{"formula": "perovskite KTaO3", "xc": "PBE", "volume [Å³/atom]": 13, "observed": "volume = 12.69 Å³/atom (298 K, diffraction)"}
{"formula": "SmO(OH)", "sg": "P63mc", "xc": "vdW-DF-cx", "volume [Å³/atom]": 11}
{"formula": "KAl(CO3)2", "sg": "R-3c, rhombohedral", "xc": "r²SCAN+rVV10", "volume [Å³/atom]": 11}
{"formula": "EuIrGa2", "sg": "Cmcm", "xc": "r2SCAN", "volume [Å³/atom]": 20}
{"formula": "K2FeBr4", "sg": "P-1, triclinic", "xc": "r²SCAN+U", "volume [Å³/atom]": 34}
{"formula": "HoAl2", "sg": "Fd-3m, cubic", "xc": "PBEsol", "volume [Å³/atom]": 20}
{"formula": "Sr3CdPb2", "sg": "P-3m1, trigonal", "xc": "r2SCAN", "volume [Å³/atom]": 34}
{"formula": "RbNiFeF7", "sg": "P4mm, tetragonal", "xc": "r2SCAN", "volume [Å³/atom]": 15}
{"formula": "Sc3PbN", "sg": "Pm-3m, cubic", "xc": "PBE", "volume [Å³/atom]": 18}
{"formula": "KMn2O3(OH)", "sg": "P-1, triclinic", "xc": "r²SCAN+U+rVV10", "volume [Å³/atom]": 11}
{"formula": "CsNa2Cu2Cl7", "sg": "P2/c, monoclinic", "xc": "r²SCAN+rVV10", "volume [Å³/atom]": 24}
{"formula": "K2HgSnTe4", "sg": "I-42m, tetragonal", "xc": "PBE", "volume [Å³/atom]": 36}
{"formula": "LiSbSe2", "sg": "R-3m, rhombohedral", "xc": "r²SCAN+rVV10", "volume [Å³/atom]": 23}
{"formula": "Al2SiO2N2", "sg": "R3m, rhombohedral", "xc": "r2SCAN", "volume [Å³/atom]": 9}
{"formula": "La2CdThO6", "sg": "R-3m", "xc": "HSE06", "volume [Å³/atom]": 17}
{"formula": "K2Ag2TiS4", "sg": "P42/mcm, tetragonal", "xc": "r2SCAN", "volume [Å³/atom]": 25}
{"formula": "TiBe2Si", "sg": "R-3m", "xc": "r2SCAN", "volume [Å³/atom]": 11}
{"formula": "AsI3", "sg": "Pnma", "xc": "r²SCAN+rVV10", "volume [Å³/atom]": 40, "observed": "AsI3 (R-3): volume = 40.19 Å³/atom (diffraction)"}
{"formula": "fcc Ir", "sg": "Fm-3m", "xc": "PBE", "volume [Å³/atom]": 14, "observed": "volume = 14.15 Å³/atom (diffraction)"}
{"formula": "CaAl2SiO6", "sg": "P21/c, monoclinic", "xc": "r2SCAN", "volume [Å³/atom]": 11}
{"formula": "RbNaCrN2", "sg": "P-1, triclinic", "xc": "r2SCAN", "volume [Å³/atom]": 16}
{"formula": "SrAuIn3", "sg": "I4mm, tetragonal", "xc": "r2SCAN", "volume [Å³/atom]": 26}
{"formula": "MnF4", "sg": "I41md, tetragonal", "xc": "PBE", "volume [Å³/atom]": 12}
{"formula": "Na4Al3Si3O12(O2)", "sg": "P1, triclinic", "xc": "r2SCAN", "volume [Å³/atom]": 14}